When D019 Ir3W is calculated with r2SCAN, the average volume per atom is 14.5 Å³ per atom. When it is measured, the volume is 14.35 Å³/atom (diffraction).
When MoNiTi2 (#123) is calculated with MS-PBEl, the average volume per atom is 14.6 Å³ per atom.
When BaO10 (#123) is calculated with r2SCAN+D3(BJ), the average volume per atom is 17.2 Å³ per atom.
When WMoCr (P3m1) is calculated with r2SCAN, the average volume per atom is 14.4 Å³ per atom.
When KNa2NiO2 (#139) is calculated with PBEsol, the average volume per atom is 16.1 Å³ per atom.
We ran r2SCAN+D3(BJ) on AlGeTa4 (#97) and found that its average volume per atom is 16.6 Å³ per atom.
When MgAgCl3 (R-3) is calculated with r2SCAN, the average volume per atom is 22.3 Å³ per atom.
We ran r2SCAN+rVV10 on AlCoMnTa (#216) and found that its average volume per atom is 12.7 Å³ per atom.
We ran PBEsol on AsErPPd (#129) and found that its average volume per atom is 17.9 Å³ per atom.
When CoCu2In3 (#12) is calculated with r2SCAN+rVV10, the average volume per atom is 15.6 Å³ per atom.
When IrMn3RhSe8 (#8) is calculated with MACE-MPA-0 (machine-learned potential) (remark: not the ground state), the average volume per atom is 22.4 Å³ per atom.
When Se2Zr3 (#69) is calculated with HSE06, the average volume per atom is 22.3 Å³ per atom.
When Mg6S5Te (#21) is calculated with PBEsol, the average volume per atom is 24.1 Å³ per atom.
When Co3PtSn2U4 (#38) is calculated with SevenNet-0 (machine-learned potential), the average volume per atom is 19.3 Å³ per atom.
We ran HSE06 on Sr2LaTaO6 (C2/m) and found that its average volume per atom is 15.1 Å³ per atom.
When CsKMgTe2 (#12) is calculated with PBEsol, the average volume per atom is 42.4 Å³ per atom.